Simulation summary

[BLYP] Ag₃CuNi₂Sn₂ (space group P4̄m2), under uniaxial strain of -0.8% in the [100] direction: density of electronic states g(E) within roughly 0.2 eV on either side of the Fermi level = 0.445 states/eV per atom
[LDA] lithium arsenide (space group Fm3̄m): minimum optical phonon frequency ω_min at the Γ point (imaginary modes negative) = 196.1 cm⁻¹
[GGA-PBE] wurtzite zinc telluride, +1% isotropic strain within the (0001) plane: elastic strain energy = 1.566 meV per atom, average in-plane stress (σxx + σyy)/2 (tensile > 0) = 0.916 GPa
[HSE06@PBE] lead dioxide, 2D sheet: calculated energy band gap = 2.30 eV
[r²SCAN] TaSbO5 (space group P2/m): mean Sb-site bond distance (CN = 5) = 1.942 Å
[LDA] Y₆InGaN₈ (space group C2/m): mean In-site bond distance (CN = 6) = 2.329 Å
[PBE+SOC] SnGeS₂ (space group P2₁/m): calculated minimum vertical band gap = 0.959 eV
[r²SCAN] Sr2MgWO6 (space group I4/m), -1% biaxial strain in the (001) plane (remark: doubtful): direction-averaged hole mass mh (harmonic mean) = 1.968 m₀
[LAK] Sn₄PbGe₃ (space group Pm), shear strain of +2.25% between the [010] and [001] directions: density of electronic states g(E) within roughly 0.2 eV on either side of the Fermi level = 0.049 states/eV per atom
[GGA-PBEsol] Hf₃ZrO₈ (space group Pmm2), at a pressure of 4 GPa: cell volume per atom = 10.8 Å3/atom
[GGA-PBE] Ta3NbC2N2 (space group P3m1), -1% uniaxial strain along [0001]: cell volume per atom = 13.6 Å3/atom
[r²SCAN] 1T-titanium diselenide (space group P3̄m1), +1% isotropic strain within the (0001) plane: density of electronic states g(E) within roughly 0.2 eV on either side of the Fermi level = 0.217 states/eV per atom, Fermi-surface average of vF = 2.913 10⁵ m/s
[GGA-PBE] Ga₃AlP₄ (space group R3m), at a pressure of 4.5 GPa: calculated energy band gap = 1.42 eV
[PET-OMat-S (machine-learned potential)] CdZnO₂ (space group P3m1), -2% isotropic strain within the (0001) plane: minimum optical phonon frequency ω_min at the Γ point (imaginary modes negative) = 66.58 cm⁻¹
[r²SCAN] BaScBO₃F₂ (space group P6̄2c): minimum optical phonon frequency ω_min at the Γ point (imaginary modes negative) = 77.60 cm⁻¹
[GFN1-xTB (tight binding)] wurtzite GaAs (space group P63mc): cell volume per atom = 24.1 Å3/atom; vs experiment: GaAs (F-43m): volume = 22.59 Å³/atom (diffraction)
[MACE-MPA-0 (machine-learned potential)] CdHgSSe (space group P3m1): C44 = 11.59 GPa, Poisson's ratio (Hill) = 0.357, longitudinal wave velocity of the polycrystalline aggregate = 3.168 km/s, transverse sound velocity vt of the polycrystalline aggregate = 1.496 km/s, Debye temperature derived from elastic moduli = 163.8 K
[GGA-PBEsol] rock-salt indium nitride (space group Fm3̄m), with the lattice vectors of HfN: calculated energy band gap = 0.71 eV; vs experiment: unstrained InN (P63mc): band gap = 0.7 eV (photoluminescence)
[GGA-PBEsol] Na₅InSe₂S₂ (space group P2₁): unit cell dimension a = 6.813 Å, b = 9.098 Å, lattice parameter c = 7.898 Å, calculated density = 3.065 g/cm³, mean distance to the closest neighbouring atom = 2.662 Å, β (conventional cell) = 90.11 °
[PET-OMat-S (machine-learned potential)] silver chromium disulfide (space group R3m), -3% isotropic strain within the (0001) plane: elastic strain energy = 12.00 meV per atom, average in-plane stress (σxx + σyy)/2 (tensile > 0) = -3.577 GPa
[GGA-PBEsol] MgMo₄Al (space group C2/m): density of electronic states g(E) within roughly 0.2 eV on either side of the Fermi level = 0.770 states/eV per atom
[r²SCAN] Pb₄SSeTe₂, 2D sheet: me* = 0.70 m₀
[PW91] Ga₂In₂SeTe₅, 2D sheet (remark: doubtful): CBM depth below vacuum = 3.75 eV
[PBE+D2] Ga₂YB₃As₆ (space group P3m1): calculated energy band gap = 0.00 eV